Calculated properties

AM05+U predicts that CaNiO3 (Pm-3m) (remark: doubtful) has a net magnetic moment of 0.0 μB per atom.
r2SCAN+D3(BJ) predicts that C26H10F4S4 (P21/c) has a volume of 11 Å³ per atom. As measured, it has a volume of 11.46 Å³/atom (113 K, diffraction).
r2SCAN meta-GGA gives YNbO4 (I41/amd) a hole mass (harmonic mean over directions) of 1.539 m_e, a shear modulus (Hill average) of 44.89 GPa, a Young's modulus (Hill average) of 121.4 GPa, an elastic constant C11 of 242.0 GPa and an elastic constant C12 of 69.38 GPa.
DFT (PBEsol) predicts that Co4Pd5PtNi2 (P1) (P1 order with 40% unlike pairs) has a density of states within about 0.4 eV of the Fermi level of 1.175 states/eV per atom, a spin polarisation near the Fermi level of -63.25 % and a largest spin moment on one atom of 1.964 μB.
rev-vdW-DF2 gives HgCdSTe (R3m) (-2% biaxial strain parallel to (0001)) an energy relative to the unstrained cell of 5.538 meV/atom and a mean in-plane stress, positive in tension of -1.431 GPa.
r2SCAN+D3(BJ) predicts that C18H12N2Se2 (P-1) (remark: doubtful: it relaxed to a cell whose proportions differ from the given one's by over 8%) has a bulk modulus of 13 GPa.
DFT (PBEsol) gives SrAg2GeS2Se2 (P1) (P1 order with 56% unlike pairs) a formation energy of -0.7 eV per atom.
PET-OMAD-S (machine-learned potential) predicts that NbVO5 (Cc) (remark: without LO-TO splitting) has a highest zone-center phonon frequency of 941 cm⁻¹.
PBEsol+SOC predicts that ZrFeH (Pmma) has a density of states within about 0.2 eV of the Fermi level of 0.466 states/eV per atom, a largest spin moment on one atom of 1.177 μB and a largest orbital moment on one atom, in size of 0.033 μB.
HSE06+D3 gives SeO2 (Pmc21) (remark: doubtful: two programs disagree under rev-vdW-DF2) a shortest distance from O to its first shell of neighbours of 1.617 Å.
r2SCAN meta-GGA gives Mg3HgSe4 (Pmm2) a lowest optical phonon at the zone centre (negative if imaginary) of 30.52 cm⁻¹.
r2SCAN meta-GGA predicts that MnCu4ZnAlGa (P4/mmm) (remark: doubtful: it includes the strain energy of another functional's geometry) has a formation energy of -0.1 eV per atom.
r2SCAN meta-GGA predicts that V3In (Cmcm) (on the lattice of V3Al) has a bulk modulus of 236 GPa.
DFT (PBEsol) predicts that Co2InGe (Fm-3m) has a bulk modulus of 162 GPa.
DFT-LDA predicts that Al4Si2SeS (C2) has a calculated band gap of 1.0 eV.
optB88-vdW predicts that BaFeMnP2 (I-4m2) has a net magnetic moment of 0.2 μB per atom.